Crystal & Symmetry & Case & measured & Functional & Remark & Result \\
\hline
Hf$_3$Sn$_3$N$_8$ & R$\bar{3}$m & - & - & PBE & doubtful: the gap is so narrow that the bands may be crossed or inverted & calculated E$_g$^dir 0.077 eV \\
AgPdNi$_2$Si$_4$ & Pm & - & - & SevenNet-0 (machine-learned potential) & doubtful: it relaxed to a cell whose proportions differ from the given one's by over 8% & bulk modulus B$_0$ 131 GPa \\
Y2Sc3GaN6 & P3m1 & - & - & SevenNet-l3i5 (machine-learned potential) & without LO-TO splitting & ω$_{max}$(Γ) 636 cm-1 \\
perovskite KNiF$_3$ & Pm$\bar{3}$m & - & band gap = 6.2 eV (cubic perovskite, approximate value) & PBE & not the ground state & calculated E$_g$ 1.01 eV \\
Ni$_2$PAsS$_2$ & P2$_1$ & under biaxial strain of -2% in the (001) plane & - & PBE & - & longest As–neighbour distance in the first coordination sphere 2.400 angstrom; out-of-plane strain normal to (001) 1.405 % \\
Sc$_2$S$_2$Se & I$\bar{4}$m2 & P = 1.5 GPa & - & LDA & - & relative change in volume ΔV/V$_0$ -1.960 % \\
ScCuS2 & P3m1 & - & - & r²SCAN & - & conduction-band effective mass 0.82 mₑ \\
Pb2AlTaO6 & P4/mmm & +1% biaxial strain in the (001) plane, other dimensions held & - & r²SCAN & - & calculated E$_g$ 1.85 eV \\
In$_2$MnZrTe$_4$ & I$\bar{4}$2m & - & - & PET-OMat-S (machine-learned potential) & - & highest Gamma-point phonon wavenumber of the calculated cell 226.9 cm-1 \\
Sb$_6$C$_5$O$_5$ & Cm & - & - & LDA & - & volume per atom 14.0 A^3/atom \\
4H-SiC & - & P = 5 GPa & SiC (24-layer polytype, R3m) at ambient pressure: volume = 10.37 Å³/atom (diffraction) & Tersoff (force field) & - & volume per atom 10.1 A^3/atom \\
MgZnSe$_2$ & R$\bar{3}$m & - & - & PBE & - & ρ 5.100 g/cm3; mean nearest-neighbour distance 2.707 angstrom; lattice parameter a 3.850 angstrom; lattice constant c 18.84 angstrom; average distance from the Mg site to its 6 nearest neighbors 2.751 angstrom \\
HfZrO4 & P21/c & - & - & PBE & - & calculated E$_g$ 3.66 eV \\
VTaC$_2$ & R$\bar{3}$m & under biaxial strain of -0.5% in the (0001) plane & - & PBE & - & volume per atom 10.1 A^3/atom \\
In$_2$Ga$_5$AlN$_8$ & Cm & +4.5% (100) biaxial strain, out-of-plane dimension fixed & - & PBEsol & - & directional harmonic mean hole mass ⟨1/m$_h$*⟩⁻¹ 0.301 mₑ; strain energy E$_s$ 57.34 meV atom⁻¹; average in-plane normal stress (+ tensile, − compressive) 15.30 GPa \\
Cu$_2$InGaS$_4$ & I$\bar{4}$ & - & - & r²SCAN & - & calculated E$_g$^dir 0.794 eV \\
YScAlN$_3$ & I4mm & - & - & PBEsol0 & - & calculated E$_g$^dir 2.313 eV \\
Ga$_2$AlPAs$_2$ & Pm & - & - & SevenNet-0 (machine-learned potential) & - & bulk modulus B$_0$ 68 GPa \\
CdSn$_2$O$_3$ & P4/nmm & - & - & rev-vdW-DF2 & - & ρ 5.764 g/cm3; mean nearest-neighbour distance 2.246 angstrom; lattice parameter a 4.009 angstrom; lattice constant c 14.26 angstrom; average distance from the Cd site to its 4 nearest neighbors 2.185 angstrom \\
BiSbSeTe2 & C2/m & - & - & PBE+D3 & - & volume per atom 32.6 A^3/atom \\
TiNbO$_4$ & I$\bar{4}$m2 & under biaxial strain of +0.8% in the (001) plane & - & PBEsol & - & net spin moment 0.10 μ_B/atom \\
CoAl2 & P-3m1 & - & - & PET-OMat-S (machine-learned potential) & without LO-TO splitting & ω$_{max}$(Γ) 344 cm-1 \\
Ge$_3$Si$_2$ & R3m & - & - & HSEsol & - & calculated E$_g$^dir 1.392 eV \\
Zr3HfO8 & P-43m & - & - & GW (G₀W₀@PBEsol) & - & calculated E$_g$^dir 5.783 eV \\
Ge$_2$PBr & - & two-dimensional structure, uniaxially strained by +2.4% along a shortest lattice vector & - & PBE & - & lattice parameter a 3.871 angstrom; lattice parameter b 4.576 angstrom; mean nearest-neighbour distance 2.506 angstrom; thickness d from the bottommost to the topmost atom 8.598 angstrom; shortest bond length from P to its first coordination sphere 2.421 angstrom; longest P–neighbour distance in the first coordination sphere 2.488 angstrom \\
TiAl & P$\bar{6}$m2 & P = 12 GPa & - & MEAM (force field) & without LO-TO splitting & ω$_{max}$(Γ) 493 cm-1 \\
Ta6PtAl & Pm-3 & - & - & PBE & - & E$_{form}$ -0.28 eV atom⁻¹ \\
VCuCl$_2$F & C2/m & P = 3 GPa & - & HSE06 & - & net spin moment 0.00 μ_B/atom \\
WReSe$_4$ & P2$_1$/m & P = 6 GPa & - & PBE+D3(BJ) & - & lattice parameter a 5.813 angstrom; lattice parameter b 3.227 angstrom; lattice constant c 11.94 angstrom; ρ 10.25 g/cm3; mean nearest-neighbour distance 2.505 angstrom \\
rhombohedral Al4C3 & R-3m & +3% biaxial strain in the (11-20) plane & unstrained Al4C3 (R-3m): volume = 11.42 Å³/atom (diffraction) & MACE-MPA-0+D3(BJ) (machine-learned potential) & - & volume per atom 11.8 A^3/atom \\
Ge$_3$Si$_3$N$_8$ & R3 & - & - & GLLB-SC & - & calculated E$_g$ 4.52 eV \\
CaTiB$_4$C$_4$ & P4/m & - & - & PET-OMat-S (machine-learned potential) & - & elastic stiffness constant C$_{44}$ 53.56 GPa \\